Ba3SeO6 (space group R-3), wavelength: 204 by HSE06 → refractive index n at 204 nm from the HSE06 band structure 2.40, HSE06 birefringence at 204 nm 0.058
La2Ni4ZnSi3 (space group P-4m2) by r²SCAN → shear modulus G 45 GPa, Young's modulus E 121 GPa
HfMoO<sub>4</sub> (space group #13) by r²SCAN0 → net magnetic moment μ 0.00 μ_B/atom
Nb4AlC3 (space group P63/mmc) by r²SCAN → ρ<sub>ph</sub>(300 K) along the best-conducting direction (r2SCAN, SOC-corrected where applicable) 34.32 uOhm cm
P2-type NaCoO<sub>2</sub> by r²SCANh → computed bandgap 3.24 eV
Li<sub>4</sub>Ta<sub>3</sub>NbO<sub>12</sub> (space group #146) by r²SCANh → computed bandgap 5.06 eV [experimental value: LiNb0.25Ta0.75O3 (alloy, R3c): band gap 4.18 eV (diffuse reflectance)]
In<sub>4</sub>S(100) slab (space group #87) by r²SCAN+rVV10 → surface formation energy 0.37 J/m2
Sr<sub>2</sub>Sc<sub>2</sub>Sn<sub>2</sub>O (space group #139) by r²SCAN → crystal density 4.87 g/cm3, energy relative to the most stable decomposition products -38 meV atom⁻¹, crystal binding energy relative to isolated atoms 4.54 eV atom⁻¹, DOS(E<sub>F</sub>) 0.05 per eV per atom
Hg2ZnS3 (space group Cmc21) by r²SCAN → κ<sub>L</sub> along a at 300 K (BTE, r2SCAN) 0.66 W m-1 K-1, BTE-calculated b-direction phonon thermal conductivity κ<sub>ph</sub> at 300 K in r2SCAN 0.70 W m-1 K-1, c-axis phonon thermal conductivity κ<sub>ph</sub> at T = 300 K (Boltzmann transport equation, r²SCAN meta-GGA) 0.99 W m-1 K-1, phonon mean free path at 50% cumulative lattice thermal conductivity at 300 K (BTE, r2SCAN) 31.5 nm, isotopically pure average lattice thermal conductivity at 300 K (r2SCAN, BTE) 0.79 W m-1 K-1, four-phonon scattering rate of heat-carrying phonons normalized to their total rate at 300 K (Boltzmann equation, r2SCAN functional) 33.0 %
LiFeF3 (space group Cmc21) by r²SCAN+U → net magnetic moment μ 0.00 μ_B/atom
Zn2TiO4 (space group P4322) by TASK → computed min. direct gap minus E<sub>g</sub> (TASK mGGA) 0.00 eV
ZrTa<sub>2</sub>N (space group #139), spin-orbit: if heavy by the bands' velocities (r²SCAN, with PBEsol's spin-orbit correction) → Drude plasma frequency from r2SCAN, SOC-corrected where applicable 4.13 eV